Au2S (Pn-3m), under biaxial strain of +1% in the (001) plane by PW91 -> volume 25.7 Å³ per atom; vs expt.: unstrained Au2S (Pn-3m): volume = 21.09 Å³/atom (diffraction)